CaCd2Sb2 (space group P-3m1), at 8 GPa
functional: r²SCAN
volume: 25.3 Å³ per atom
measured: CaCd2Sb2 (P-3m1) at ambient pressure: volume 28.44 Å³/atom (diffraction)

Ga2AlBP4 (space group I-42m)
functional: PET-MAD-S 1.6 (machine-learned potential)
volume: 17.8 Å³ per atom

Hg3Zn5S5Se3 (space group P3m1), -1.2% biaxial strain in the (0001) plane
functional: r2SCAN+rVV10
volume: 22.3 Å³ per atom

orthorhombic HfV2Mo3 (space group Cmmm, No. 65)
functional: r²SCAN
volume: 15.6 Å³ per atom

tetragonal AgCuIn2Se4 (space group I-4, No. 82)
functional: HISS
volume: 26.1 Å³ per atom

Cs3KAu2P2 (space group Pm)
functional: GGA-PBEsol
volume: 32.1 Å³ per atom

gallium antimonide-I, biaxially strained by -2% in the (001) plane
functional: optB86b-vdW
volume: 28.6 Å³ per atom

tetragonal Na2Ag2Br3I (space group P4/mmm, No. 123)
functional: PET-OMAD-S (machine-learned potential)
volume: 25.4 Å³ per atom

trigonal TiSn2S3Se3 (space group P3m1, No. 156)
functional: vdW-DF3-opt1
volume: 22.9 Å³ per atom

Zn2InAl2 (space group I4/mmm)
functional: vdW-DF-cx
volume: 18.4 Å³ per atom

monoclinic Ba3Sr3AsP2Br3 (space group Cm, No. 8)
functional: PET-MAD-S 1.6 (machine-learned potential)
volume: 35.1 Å³ per atom

hexagonal ordered Si0.5Sn0.5 (space group P-6m2, No. 187), P = 3 GPa
functional: r²SCAN
volume: 26.0 Å³ per atom

tetragonal InAl4As4Sb (space group I-4m2, No. 119)
functional: DFT-LDA
volume: 24.5 Å³ per atom

tetragonal ZrTiAg (space group I4mm, No. 107), uniaxial strain ε = +1% along [100]
functional: r²SCAN
volume: 19.2 Å³ per atom

orthorhombic SrMgZn2 (space group Amm2, No. 38)
functional: HSE
volume: 25.5 Å³ per atom

trigonal Zr3SSe5 (space group P3m1, No. 156), P = 2 GPa
functional: HSE06+D3(BJ)
volume: 22.4 Å³ per atom